formula, space group, method, density of states N(E) averaged over approximately EF ± 0.4 eV [states/eV per atom], Hill-averaged shear modulus GH [GPa], isotropic Young's modulus in the Voigt–Reuss–Hill (VRH) scheme [GPa], elastic stiffness coefficient c11 [GPa], elastic stiffness coefficient c12 [GPa], elastic stiffness coefficient c13 [GPa], measured
CrB₂ (chromium diboride), P6₃/mmc, DFT (PBEsol), 0.381, 249.2, 585.6, 611.2, 135.3, 128.2, "CrB2 (P6/mmm): shear modulus = 175 GPa (single crystal, 300 K, rectangular parallelepiped resonance), Young's modulus = 540 GPa"